formula & symmetry & case & method & remark & result & observed \\
\hline
BaCaIrZn$_{6}$ & #156 & - & HISS & - & calculated band gap 0.00 eV & - \\
Zn4Si3GeO12 & P-1 & at 7.5 GPa & DSH & - & calculated band gap 6.88 eV & - \\
InSbF6 & C2/m & -1.5% uniaxial strain along [100] & PET-MAD-S 1.6 (machine-learned potential) & - & energy relative to the unstrained cell 0.245 meV/atom; uniaxial stress, positive in tension -0.291 GPa & - \\
AuMn$_{3}$N & #115 & - & DFT-HSE06 & - & calculated band gap 0.00 eV & - \\
InSe & C2/m & -0.5% biaxial strain in the (100) plane & rVV10 & doubtful: it relaxed to a cell whose proportions differ from the given one's by over 8% & hole mass (harmonic mean over directions) 0.247 m_e; energy relative to the unstrained cell 0.227 meV/atom; mean in-plane stress, positive in tension -0.263 GPa & unstrained InSe (hexagonal): hole mass = 0.5 m_e (in the basal plane) \\
C$_{3}$Ge$_{3}$Si$_{4}$ & #8 & at 16 GPa & DFT-HSE06 & doubtful: the k-mesh, or the interpolation on it, may be too coarse & density of states within about 0.2 eV of the Fermi level 0.091 states/eV per atom & - \\
O$_{8}$P$_{2}$PbZr & #12 & - & DFT-r2SCAN & doubtful & hole mass (harmonic mean over directions) 1.430 m_e & - \\
Co$_{4}$Pt$_{3}$ & #44 & - & DFT-r2SCAN & - & density of states within about 0.2 eV of the Fermi level 0.806 states/eV per atom; spin polarisation near the Fermi level -62.87 %; largest spin moment on one atom 2.099 μB & - \\
CrPt7 & I4/mmm & +1.5% uniaxial strain along [001] & DFT-r2SCAN & doubtful & magnetic moment 0.40 μB per atom & - \\
InRuScTi & #99 & - & PET-MAD-S 1.6 (machine-learned potential) & - & formation energy -0.56 eV per atom & - \\
C$_{10}$H$_{20}$MgO$_{12}$ & #2 & at 1.5 GPa & HLE17 & - & electron effective mass 2.51 electron masses & - \\
AuV & #123 & - & TM & doubtful: it includes the strain energy of another functional's geometry & formation energy 0.03 eV per atom & - \\
GaIn$_{3}$Te$_{4}$ & #156 & - & PET-OMat-S+D3(BJ) (machine-learned potential) & - & volume 33.8 Å³ per atom & - \\
CaHgKSb & #215 & on the lattice of KBaHgSb & DFT-HSE06 & - & calculated band gap 1.32 eV & - \\
CNb$_{2}$S$_{2}$ & #166 & +0.8% uniaxial strain along [11-20] & r²SCAN+D3(BJ) & - & lattice constant c 25.39 Å; density 5.493 g/cm³; mean distance to the nearest neighbour 2.332 Å; shortest distance from Nb to its first shell of neighbours 2.230 Å; longest distance from Nb to its first shell of neighbours 2.487 Å; mean transverse strain -0.211 % & unstrained CNb2S2 (R-3m): a = 3.274, c = 25.465 Å (diffraction) \\
C$_{26}$H$_{20}$N$_{2}$O$_{4}$Te$_{4}$ & #15 & - & rVV10 & - & volume 12.0 Å³ per atom & - \\
rutile O$_{2}$W & #136 & - & r²SCAN+D3(BJ) & - & volume 11.0 Å³ per atom & O2W (P21/c): volume = 11.09 Å³/atom (diffraction) \\
La$_{2}$SbSe & #227 & +2.4% biaxial strain in the (001) plane, other dimensions held & DFT-HSE06 & - & density of states within about 0.4 eV of the Fermi level 0.356 states/eV per atom & - \\
Cd$_{2}$ClSb & #160 & - & DFT-r2SCAN & - & lowest optical phonon at the zone centre (negative if imaginary) 13.46 cm⁻¹ & - \\
TaIr3Al2 & P4/mmm & at 5 GPa & DFT-HSE06 & - & density of states within about 0.2 eV of the Fermi level 0.219 states/eV per atom; shear modulus (Hill average) 163.9 GPa; Young's modulus (Hill average) 415.8 GPa; elastic constant C11 549.7 GPa; elastic constant C12 161.9 GPa; elastic constant C13 192.2 GPa & - \\
Hg$_{3}$STe$_{2}$ & #44 & on the lattice of Cd3STe2 & PET-OMAD-S (machine-learned potential) & - & shear modulus (Hill average) 12.27 GPa; Young's modulus (Hill average) 33.94 GPa; Poisson's ratio (Hill average) 0.383; longitudinal speed of sound in a polycrystal 2.844 km/s; transverse speed of sound in a polycrystal 1.238 km/s; elastic Debye temperature 132.9 K & - \\
BiGaO$_{2}$ & #12 & - & MACE-MPA-0 (machine-learned potential) & - & formation energy -1.43 eV per atom & - \\
Cd$_{2}$NiY$_{3}$ & #164 & - & DFT-r2SCAN & - & formation energy -0.33 eV per atom & - \\
CoLiSiZr & #215 & - & DFT-PBEsol & - & density of states within about 0.4 eV of the Fermi level 0.415 states/eV per atom; spin polarisation near the Fermi level -22.50 %; largest spin moment on one atom 0.952 μB; energy relative to the F-43m order 187.4 meV/atom & - \\